DFT results

crystal	space group	system	experiment	method	remark	result
orthorhombic GeS	Pnma, orthorhombic	-	volume 20.54 Å³/atom (diffraction)	DFT (LDA)	-	V/N 19.0 Å3/atom
(0 0 1) B1 ScSb surface	-	11.5 Å thick film	-	DFT (LDA)	-	surface formation energy 0.72 J/m2
ordered In0.75Ga0.25Sb	Amm2, orthorhombic	-	-	MACE-MPA-0 (machine-learned potential)	-	enthalpy of formation -0.12 eV per atom
CdCl2-type NiCl2	R-3m	sheet, 2 layers	-	r2SCAN0	-	net spin moment 0.67 μB/atom
(1 1 0) ordered Zr0.5Ti0.5Si2 surface	F222, orthorhombic	6.4 Å thick film	-	DFT-PBEsol	-	density of states within about 0.2 eV of the Fermi energy 0.573 states/eV per atom
ordered In1.5Ga0.5O3	R3, rhombohedral	neutral fluorine in an interstitial position, 40-atom simulation cell	-	DFT-PBEsol	-	greatest distance moved by any host atom 0.185 angstrom
Li4AlTaO6	Amm2	-	-	DFT-PBEsol	-	V/N 10.5 Å3/atom
ordered PtGe0.5Si0.5	Pmc2_1, orthorhombic	copper replacing platinum (next to 4 Ge, 4 Pt and 2 Si), substitution level 1/16	-	DFT-PBEsol	-	lattice constant a 3.660 angstrom; b 6.007 angstrom; lattice parameter c 5.625 angstrom; average nearest-neighbor distance at the 10-coordinate dopant site 2.665 angstrom; change in average atomic volume -0.639 %
(0 1 0) ZnSnAsP surface	Cc, monoclinic	8.1 Å thick film	-	r2SCAN+rVV10	-	ionisation energy 5.25 eV
K2Pb3C3O9F2	P63/mmc	sheet, 2 layers	-	PBE+D3(BJ)	-	energy of cleavage 0.52 J/m2
IrPt2PdSi4	Pm	-	-	DFT-PBEsol	-	density of states within about 0.4 eV of the Fermi energy 0.224 states/eV per atom
Hf3Ti3C2N4	Cm	neutral Hf vacancy (next to 3 C and 3 N), 36-atom cell, from the pure elements	-	optB88-vdW	doubtful: it includes the strain energy of another functional's geometry	E_f 5.05 eV